DFT results

We ran AM05 on rhombohedral CoPdSi4 in R-3m, rhombohedral (uniaxially strained by -3% along [0001]) and found that its volume is 13.9 Å³ per atom. When anatase titanium dioxide is calculated with MACE-MPA-0 (machine-learned potential), the volume is 11.8 Å³ per atom. Experiment gives it a volume of 11.37 Å³/atom (298 K, diffraction). We ran r2SCAN meta-GGA on CsCl-type SbIn and found that its volume is 26.9 Å³ per atom. In experiments on SbIn (F-43m), the volume is 33.85 Å³/atom (diffraction). We ran MACE-MPA-0 (machine-learned potential) on tetragonal Ta3W3N4 in P4mm, tetragonal (uniaxially strained by -0.5% along [110]) and found that its volume is 11.7 Å³ per atom. When tetragonal BiTaO4 (bismuth tantalate) in I41/a, tetragonal is calculated with PW91, the volume is 13.8 Å³ per atom. In the lab, BiTaO4 (Pnna) shows a volume of 13.72 Å³/atom (diffraction). We ran rev-vdW-DF2 on orthorhombic HgAsNI2 in Amm2, orthorhombic (pressurized to 1.5 GPa) and found that its volume is 29.2 Å³ per atom. When trigonal LaYS3 (lanthanum yttrium sulfide) in P3m1, trigonal (uniaxially strained by +2.4% along [0001]) is calculated with PET-OMAD-S (machine-learned potential), the volume is 24.5 Å³ per atom. We ran CHGNet 0.3.0 (machine-learned potential) on monoclinic HfTiSi2 in P21/m, monoclinic (ε_biax = +0.8% in the (001) plane) and found that its volume is 16.2 Å³ per atom. When hexagonal NiFe9 in P-6m2, hexagonal is calculated with r2SCAN meta-GGA, the volume is 11.9 Å³ per atom. We ran DFT (PBE) on hexagonal Nd2Fe12As4P3 in P-6, hexagonal and found that its volume is 13.3 Å³ per atom. When NiO in P42/mmc (-2% uniaxial strain along [100]) is calculated with DFT (PBEsol), the volume is 9.5 Å³ per atom. In experiments on unstrained NiO (Fm-3m), the volume is 9.12 Å³/atom (diffraction). We ran r2SCAN meta-GGA on hexagonal ZrMo3N4 in P-6m2, hexagonal (ordered P3m1 structure with 6% unlike-atom pairs) and found that its volume is 10.5 Å³ per atom. We ran MACE-MPA-0 (machine-learned potential) on trigonal CsSbP2O8 in P-3, trigonal (uniaxially strained by -0.8% along [0001]) and found that its volume is 16.2 Å³ per atom. As measured, unstrained CsSbP2O8 (P-3) has a volume of 15.50 Å³/atom (293 K, diffraction). When rhodochrosite (manganese carbonate) in R-3c, rhombohedral is calculated with MACE-MPA-0 (machine-learned potential), the volume is 11.0 Å³ per atom. Experiment gives MnCO3 (R-3c) a volume of 10.28 Å³/atom (diffraction). We ran PET-OMAD-S (machine-learned potential) on tetragonal Sr3HfTiO7 in I4mm, tetragonal (uniaxially strained by +2.4% along [100]) and found that its volume is 13.8 Å³ per atom. We ran DFT (PBE) on tetragonal NaSi (sodium silicide) in I41/acd, tetragonal and found that its volume is 32.1 Å³ per atom. As measured, NaSi (C2/c) has a volume of 24.23 Å³/atom (293 K, diffraction).